PBEsol run on tetragonal KNbO3 finished: mean atomic volume = 12.8 Å3/atom; vs observed: volume 12.98 Å³/atom (diffraction)
PBEsol run on MoTi2Al [Fm-3m] (remark: without LO-TO splitting) finished: highest optical phonon frequency at Γ = 340 1/cm
r²SCAN+SOC run on Ag3Al5 [Amm2] finished: average DOS within approximately ±0.2 eV of the Fermi level = 0.306 states/eV per atom
PET-OMAD-S (machine-learned potential) run on AgGaSeTe [I212121] finished: bulk elastic modulus = 49 GPa
WC run on Ti4RhCu [Cmmm] finished: mean atomic volume = 15.0 Å3/atom
r²SCAN+D3(BJ) run on LuAt3 [Cmcm] (remark: without LO-TO splitting) finished: highest optical phonon frequency at Γ = 133 1/cm
LDA run on Sc3Pd2Ni [P4/mmm] (remark: doubtful: it includes the strain energy of another functional's geometry) finished: ΔEf = -0.76 eV per atom
vdW-DF3-opt1 run on Sn2SeTe [Pmmn], on the lattice of Pb2SeTe (remark: doubtful: the gap is so narrow that the bands may be crossed or inverted) finished: theoretical E_gap = 0.07 eV
r²SCAN0 run on ordered In0.5Ga0.5S0.5Se0.5 [R3m] finished: theoretical minimum direct band gap = 2.353 eV
rVV10 run on Zr2SnSSe5 [P3m1] (remark: without LO-TO splitting) finished: highest optical phonon frequency at Γ = 289 1/cm
rMS-RPBEl run on HfPdAgCd [F-43m] finished: mean atomic volume = 17.9 Å3/atom
r2SCAN run on spinel CdIn2O4 finished: ΔEf = -1.70 eV per atom
HSE06 run on LaInO3 [Imma] finished: theoretical E_gap = 4.24 eV
PET-OMAD-S (machine-learned potential) run on PtRh2 [Cmcm] finished: mean atomic volume = 14.0 Å3/atom
PBEsol run on CaLu2SnO6 [R3] finished: electron effective mass = 0.41 m₀
PET-MAD-S 1.6 (machine-learned potential) run on Y2Zn6Ga [P-3m1] finished: bulk elastic modulus = 73 GPa
r²SCAN+SOC run on ε-Fe2N-type V2C finished: mean atomic volume = 10.8 Å3/atom; vs observed: V2C (Pbcn): volume 10.99 Å³/atom (diffraction)
PBEsol run on SrCaPtAl [R3m] finished: ΔEf = -0.63 eV per atom
HSEsol run on YVIr2Al [I-4m2] finished: average DOS within approximately ±0.2 eV of the Fermi level = 0.904 states/eV per atom
PBEsol run on Pb2BeSSe2 [Imm2] finished: ΔEf = -0.36 eV per atom
PBEsol run on BaNiO2 [Cmcm], +1.2% shear strain between [001] and [010] finished: lowest zone-center optical phonon frequency (negative if imaginary) = 22.03 1/cm
r²SCAN-L run on Na3NbSe4 [I-43m] finished: ΔEf = -1.11 eV per atom
PET-OMat-S (machine-learned potential) run on ecandrewsite (ZnTiO3), biaxial ε∥ = -1.2%, (0001) plane finished: strain energy Es = 3.612 meV/atom, average of the two in-plane principal stresses (tension taken as positive) = -4.564 GPa
PBEsol run on TiMo3 [Immm] finished: average DOS within approximately ±0.2 eV of the Fermi level = 0.644 states/eV per atom, avg. Fermi velocity vF = 5.156 10⁵ m/s, orientationally averaged unscreened plasma frequency = 6.423 eV, product of resistivity and electron mean free path, averaged over directions = 7.986 10⁻¹⁶ Ω m²
optB86b-vdW run on Ga2ZnGeO6 [R3] finished: ΔEf = -1.90 eV per atom
r²SCAN+D4 run on ordered Hg0.75Zn0.25Se0.25Te0.75 [Pmm2], biaxial ε∥ = +2.4%, (001) plane finished: mean atomic volume = 32.2 Å3/atom
PBEsol run on Rb2InLuS4 [P2/m] finished: ΔEf = -1.37 eV per atom
MS0 run on NaFeS2 [C2/m] (remark: not the ground state; doubtful: it relaxed to a cell whose proportions differ from the given one's by over 8%) finished: average DOS within approximately ±0.4 eV of the Fermi level = 0.394 states/eV per atom
PET-OMAD-S (machine-learned potential) run on Cu2HgSiSe2Te2 [Fmm2] (remark: without LO-TO splitting) finished: highest optical phonon frequency at Γ = 370 1/cm
LAK run on HgPb2Sn2Te5 [Imm2] finished: average DOS within approximately ±0.2 eV of the Fermi level = 0.255 states/eV per atom
r2SCAN run on ordered Cs0.5Rb0.5AuTeSe2 [C2], -0.5% uniaxial deformation along [100] finished: longest Rb bond length in the first coordination shell = 4.009 Å, average lateral strain = 0.182 %
PET-OMat-S (machine-learned potential) run on CaAg2Te2 [P-3m1] (remark: without LO-TO splitting) finished: highest optical phonon frequency at Γ = 165 1/cm